| crystal | symmetry | case | theory | remark | result | measured |
|---|---|---|---|---|---|---|
| γ′-Fe$_{4}$C | Pm$\bar{3}$m, #221 | ↑↓↑↓ spin stacking of (111) planes | DFT-PBE | doubtful | volume 10.8 Å³/atom | - |
| MgLa$_{2}$O$_{4}$ | I4/mmm, #139 | uniaxial strain ε = +2.4% along [110] | DFT-PBE | - | electron effective mass 0.58 m₀ | - |
| CuO | - | sheet | DFT-PBE | - | workfunction 4.93 eV | - |
| W3MoO12 | P4 | - | PET-OMat-S (machine-learned potential) | - | volume 14.2 Å³/atom | - |
| α-NaAlO2 | R-3m | -0.5% uniaxial strain along [1-100] | DFT-PBEsol | - | strain energy 0.223 meV per atom; uniaxial stress (tension positive) -1.524 GPa | - |
| Nb$_{2}$O$_{5}$ | P2/m, #10 | - | DFT-PBE | - | minimum nearest-neighbour distance for Nb 1.903 Å | - |
| Sc$_{3}$GaO$_{6}$ | R32, #155 | ordering with R32 symmetry, 50% of pairs unlike | DFT (r2SCAN) | - | computed band-gap energy 4.15 eV | - |
| Cr3Ga3Al6Si | P63/mmc | - | DFT-PBE | - | max. atomic spin moment m$_{s}$ 0.010 μB | - |
| CoNi$_{3}$Si$_{4}$ | R3, #146 | - | DFT (r2SCAN) | - | density of electronic states g(E) within roughly 0.2 eV on either side of the Fermi level 0.235 states/eV per atom | - |
| hcp Co | - | (0001) plane strained biaxially by +0.8% | DFT (r2SCAN) | - | volume 10.8 Å³/atom | unstrained Co (P63/mmc): volume 11.08 Å³/atom (diffraction) |
| rhombohedral BaTiO3 | R3m | -0.8% biaxial strain in the (10-10) plane | rigid-ion Morse (force field) | - | volume 12.7 Å³/atom | unstrained BaTiO3 (R3m): volume 12.83 Å³/atom (diffraction) |
| 3R-MoS$_{2}$ | - | pressurized to 1 GPa | DFT (LDA) | without LO-TO splitting | top zone-centre optical mode 473 1/cm | MoS2 (P63/mmc) at ambient pressure: highest zone-centre phonon 470 cm⁻¹ (300 K, infrared reflectivity) |
| 1T-HfSe$_{2}$ | - | ε$_{biax}$ = +3% in the (0001) plane, all other strains zero | DFT (LDA) | - | lowest optical phonon frequency at Γ (imaginary shown as negative) 95.16 1/cm | - |
| La$_{2}$AlGaO$_{6}$ | R$\bar{3}$, #148 | pressurized to 15 GPa | DFT-PBE | - | dilatation ΔV/V -7.180 % | - |
| NbSnSe$_{2}$Te$_{2}$ | P2/m, #10 | - | DFT-PBE | - | theoretical density 5.919 g cm⁻³; ⟨d$_{NN}$⟩ 2.701 Å; unit-cell parameter b 3.720 Å; unit-cell edge length c 7.145 Å; interaxial angle β in the conventional cell 90.78 degrees; average of the 6 shortest interatomic distances from the Sn site 2.879 Å | - |
| CdCl$_{2}$ | - | ultrathin sheet, biaxially strained in plane by +1.6% | DFT-PBE | - | E$_{vac}$ − E$_{VBM}$ 8.19 eV | - |